Formula, Space group, Case, Theory, Remark, Calculated smallest direct gap [eV], observed
CuAlI3Br, #8, -, PBE+D3(BJ), -, 0.888, -
Ba2ZrTiO6, P4/mmm, +2% uniaxial strain along [110], PW91, -, 1.907, -
Pb2SnSe3, #164, at 1 GPa, r2SCAN, -, 0.204, "Pb2SnSe3 (alloy, Fm-3m): band gap 0.1 eV (film, doped, 2 K, infrared Landau-level magneto-spectroscopy)"
Ag2In2GeS6, Cc, -, HSEsol, -, 1.850, "optical gap 1.96 eV (single crystal, 300 K, at fixed absorption level 300 cm-1, optical transmission)"
ordered W0.5Mo0.5Te2, -, freestanding sheet, PW91, -, 1.077, -
Ba2TiSnO6, #25, -0.75% biaxial strain in the (001) plane, r2SCANh, -, 3.802, -
Ag2TaAsO6, #148, -, HSE06@PBE, -, 3.159, -
hexagonal BN, -, "-1.5% biaxial strain in the (0001) plane, other dimensions held", non-SCC DFTB+LJ (tight binding), -, 3.447, "BN (hexagonal layered, P63/mmc): smallest direct gap 6.36 eV (film, 300 K, photocurrent excitation spectroscopy)"
trigonal Li2ZrF6, -, -0.5% biaxial strain in the (0001) plane, LDA, -, 6.846, -
ordered Mg0.75Zn0.25O, #166, "+1% uniaxial strain along [11-20], other dimensions held", PBE+D3(BJ), -, 3.272, -
AuHO, #39, -2.4% biaxial strain in the (100) plane, HSE06, "doubtful: the step to a band edge, which was taken from another method's bands, may not hold here", 1.327, -
AlBN2, #187, -, GW (G₀W₀@PBEsol), -, 4.444, -